Computed values

## ordered PbGe0.5Sn0.5 in Pmm2, pressurized to 4.5 GPa
MACE-MPA-0 (machine-learned potential) results
remark: doubtful: it relaxed to a cell whose proportions differ from the given one's by over 8%; without LO-TO splitting
ω_max(Γ): 222 cm-1

## Zr4ZnSnC2 in P-6m2
r2SCAN results
electronic DOS in a window of about ±0.2 eV centered on the Fermi energy: 0.519 states/eV per atom

## SrZn2AlSi in Imm2
PET-OMat-S (machine-learned potential) results
enthalpy of formation: -0.3 eV/atom

## SrRu2GeP in I4mm
LDA results
calculated band gap Eg: 0.0 eV

## LaRu2GeSi in I4mm
PBEsol+DMFT results
calculated band gap Eg: 0.0 eV

## Sn3Ge2Si in Imm2
PET-MAD-S 1.6 (machine-learned potential) results
B0: 52 GPa

## Mg2ZnCdTe4 in Pm, (001) plane strained biaxially by +2.4%
r2SCAN results
longest center-to-vertex distance in the Cd coordination polyhedron: 2.883 Å
ε⊥ (normal to the (001) plane): -2.163 %

## CsLiGeF6 in P312, (0001) plane strained biaxially by +1.5%
PBEsol results
E(ε) − E(0): 1.134 meV per atom
average in-plane stress (tensile positive): 0.702 GPa

## MgAl2SnO6 in P-3m1
rVV10 results
cell volume per atom: 11 A^3/atom

## AlB2N3 in P3m1, uniaxially strained by +0.5% along [11-20]
M06-2X results
calculated smallest valence-to-conduction band gap at the same k-point: 8.777 eV

## RbScCdBr6 in P312
PBEsol results
B0: 13 GPa

## SrAu4P2 in R-3m
PBEsol results
cell volume per atom: 19 A^3/atom

## Ag2N2C2SO in Pm
optPBE-vdW results
calculated band gap Eg: 2.0 eV

## InGaS3 in Cmc21, +1.5% biaxial strain in the (010) plane
HSE12+SOC results
calculated smallest valence-to-conduction band gap at the same k-point: 2.959 eV
expt.: unstrained InGaS3 (P61): band gap 2.73 eV (imaging spectroscopic ellipsometry)

## Hg4Zn2S3Se3 in P3m1, (0001) plane strained biaxially by -0.75%
revPBE0 results
calculated smallest valence-to-conduction band gap at the same k-point: 1.096 eV

## KAlTe2 in C2, in the KAlSe2 lattice
r2SCAN results
remark: without LO-TO splitting
ω_max(Γ): 415 cm-1